In5Se5Cl (P21/m): theory against experiment

### Volume
| source | value | notes |
|---|---|---|
| r2SCAN+rVV10 | 26.35 Å³/atom | calculated |
| expt. | 26.20 Å³/atom | diffraction |